Simulation summary

K6MgTe4 (No. 186) / r2SCAN+rVV10 / average Bader charge of K: 0.78 e / average Bader charge of Mg: 1.59 e / average Bader charge of Te: -1.57 e
LaPt2In5 (No. 71) / r2SCAN meta-GGA / energy width ΔE of the hyperbolic window: 0.00 eV / average interband ε₂ between 800 and 2500 nm: 33
BaNiRu2O8 (No. 12) / r2SCAN+U / hole mass along the b-axis: 2.7 m_0 / effective mass of holes in the a direction: 14 m_0
Ca2Pt3Al9 (No. 15) / r2SCAN meta-GGA / atomic volume: 16.9 Å³ per atom [measured: Ca2Pt3Al9 (Cmcm): volume 16.90 Å³/atom (293 K, diffraction)]